hybrid DFT (HSE06) predicts that Mg4ZnCdO6 (C2) (-1% uniaxial strain along [010]) has a unit cell dimension a of 5.329 Å, a unit-cell edge length b of 9.060 Å, a c lattice constant of 5.307 Å, a mass density of 5.119 g/cm3, a mean nearest-neighbour distance of 2.076 Å and a minimum distance from Cd to its nearest neighbors of 2.243 Å.

PBE+U predicts that trigonal Na₂CrF₆ (P3̄, no. 147) has a unit cell dimension a of 9.623 Å and a c lattice constant of 4.668 Å.

r2SCAN+rVV10 gives trigonal ScGe₂BiTe₅ (P3m1, no. 156) (-2% (0001) biaxial strain) a unit cell dimension a of 4.146 Å, a c lattice constant of 17.49 Å, a mass density of 6.615 g/cm3, a mean nearest-neighbour distance of 2.920 Å, a minimum distance from Bi to its nearest neighbors of 2.995 Å and a maximum first-shell bond length around bismuth of 3.320 Å.

DFT (r2SCAN) gives NiAs-type IrSn (P63/mmc) a unit cell dimension a of 3.994 Å, a c lattice constant of 5.642 Å, a mass density of 13.25 g/cm3, a mean nearest-neighbour distance of 2.703 Å and a shortest Ir nearest-neighbor distance of 2.703 Å. As measured, it has a = 3.988, c = 5.567 Å (NiAs type, 298 K).

rev-vdW-DF2 gives rhombohedral Cu₂CrCl₆ (R3, no. 146) a unit cell dimension a of 6.167 Å, a c lattice constant of 17.24 Å, a mass density of 3.437 g/cm3 and a mean nearest-neighbour distance of 2.227 Å.

DFT (r2SCAN) gives rhombohedral Ti₃MoN₄ (R3̄m, no. 166) (+1% (0001) biaxial strain) a unit cell dimension a of 3.025 Å, a c lattice constant of 29.57 Å, a mass density of 6.285 g/cm3, a mean nearest-neighbour distance of 2.124 Å, a minimum distance from Ti to its nearest neighbors of 2.106 Å and a maximum first-shell bond length around titanium of 2.135 Å.

DFT-PBEsol gives trigonal LaAu₂AgGa₂ (P3̄m1, no. 164) a unit cell dimension a of 4.464 Å, a c lattice constant of 6.959 Å, a mass density of 10.79 g/cm3 and a mean nearest-neighbour distance of 2.748 Å.

hybrid DFT (HSE06) gives Pb4SnSe2Te3 (R3m) (at 2 GPa) a unit cell dimension a of 4.423 Å, a c lattice constant of 54.19 Å, a mass density of 8.073 g/cm3, a mean nearest-neighbour distance of 3.103 Å, a minimum distance from Se to its nearest neighbors of 3.049 Å and a maximum first-shell bond length around selenium of 3.078 Å.

DFT-PBEsol predicts that tetragonal MnFe₂Ni (P4/mmm, no. 123) (remark: doubtful) has a unit cell dimension a of 2.442 Å, a c lattice constant of 7.042 Å, a mass density of 8.912 g/cm3 and a mean nearest-neighbour distance of 2.442 Å.

r2SCAN+rVV10 gives Sn2TiTe2Se4 (C2/m) (-1% biaxial strain in the (001) plane) a unit cell dimension a of 6.771 Å, a unit-cell edge length b of 11.43 Å, a c lattice constant of 6.317 Å, a mass density of 5.819 g/cm3, a mean nearest-neighbour distance of 2.658 Å and a minimum distance from Sn to its nearest neighbors of 2.690 Å.

DFT (r2SCAN) predicts that tetragonal Sc₅P₄S (I4/mmm, no. 139) (at 6 GPa) has a unit cell dimension a of 3.681 Å, a c lattice constant of 26.02 Å, a mass density of 3.587 g/cm3, a mean nearest-neighbour distance of 2.578 Å, a minimum distance from Sc to its nearest neighbors of 2.567 Å and a maximum first-shell bond length around scandium of 2.640 Å.

hybrid DFT (HSE06) predicts that a two-dimensional (2D) nanosheet of WMoS₃Se has a unit cell dimension a of 3.186 Å, a unit-cell edge length b of 5.516 Å, a mean nearest-neighbour distance of 2.411 Å, a vertical height h between the lowest and highest atoms of 3.256 Å, a minimum distance from W to its nearest neighbors of 2.390 Å and a maximum first-shell bond length around tungsten of 2.515 Å.

r2SCAN+D3(BJ) gives monoclinic C₄H₄N₆S₂ (C2/c, no. 15) a unit cell dimension a of 13.84 Å, a unit-cell edge length b of 6.321 Å, a c lattice constant of 9.887 Å, a mass density of 1.822 g/cm3, a mean nearest-neighbour distance of 1.247 Å and a conventional unit cell angle β of 122.4 deg. In the lab, C4H4N6S2 (C2/c) shows a = 14.052, b = 6.404, c = 9.928 Å (single crystal, 293 K, single-crystal X-ray diffraction, on the paper's own axes).

DFT (r2SCAN) predicts that V6GeSi (Pm-3) (at 6 GPa) has a unit cell dimension a of 4.666 Å, a mass density of 6.642 g/cm3 and a mean nearest-neighbour distance of 2.363 Å.

DFT (r2SCAN) predicts that trigonal NiHf (P31m, no. 157) has a unit cell dimension a of 7.619 Å, a c lattice constant of 5.626 Å, a mass density of 12.53 g/cm3, a mean nearest-neighbour distance of 2.601 Å and a shortest Ni nearest-neighbor distance of 2.515 Å.

DFT-PBEsol gives tetragonal YCr₂Ga₂ (I4/mmm, no. 139) a unit cell dimension a of 3.793 Å, a c lattice constant of 11.69 Å, a mass density of 6.564 g/cm3 and a mean nearest-neighbour distance of 2.600 Å.